First-principles data

According to r²SCAN+D4, delafossite CuAlO₂ (space group R-3m) (uniaxial strain ∥ [11-20]: +1.6%, transverse dimensions constant) has a computed direct band gap of 2.868 eV.
At the HSE06 level, ordered Ge₀.₅Si₀.₅O₂ (space group P2/c) shows a computed direct band gap of 5.440 eV.
According to HSE06@PBE, Ca2PI (space group R-3m) has a computed direct band gap of 2.775 eV.
According to RS-DDH, Sr₂CaPbTe₄ (space group P2/m) (+0.5% [001] uniaxial strain) has a computed direct band gap of 2.933 eV.
At the HSE06 level, AgNO₃ (space group R-3c) (under +1.5% shear between [0001] and [11-20]) shows a computed direct band gap of 3.459 eV.
At the rVV10+U level, CoNbO₃ (space group R-3) shows a computed direct band gap of 0.799 eV.
According to MS1, Ga4BP5 (space group R3m) has a computed direct band gap of 1.331 eV.
According to HSE06, AgInGa₄S₄Se₄ (space group P-42m) (under +1.5% shear between [110] and [001]) has a computed direct band gap of 1.673 eV, an E_strained − E_unstrained of 0.327 meV atom⁻¹ and a shear stress of 0.283 GPa.
At the r²SCAN level, CaWO₄ (space group P2/c) shows a computed direct band gap of 3.958 eV.
According to revPBE0, InAl₂GaAsSb₃ (space group Pm) has a computed direct band gap of 1.521 eV.
At the HSE06 level, zinc-blende ZnSe (space group F-43m) (+1.5% uniaxial strain along [001]) shows a computed direct band gap of 2.380 eV. In the lab, unstrained ZnSe (F-43m) shows a band gap of 2.58 eV (298 K).
At the HSE06 level, fluorite-type SrCl2 (space group Fm-3m) (-2.4% biaxial strain in the (111) plane) shows a computed direct band gap of 6.818 eV. Experimentally, unstrained SrCl2 (Fm-3m) has a band gap of 7.5 eV (Cl K and L2).
According to r²SCAN+D3(BJ)-ATM, MgZn2In2O6 (space group R3m) has a computed direct band gap of 1.163 eV.
At the HSE06 level, Cs₂SrF₄ (space group I4/mmm) shows a computed direct band gap of 7.642 eV.
At the HSE06 level, PNO (space group P3₂) shows a computed direct band gap of 7.412 eV.
At the HSE06 level, InAlAsP (space group P222₁) shows a computed direct band gap of 1.817 eV.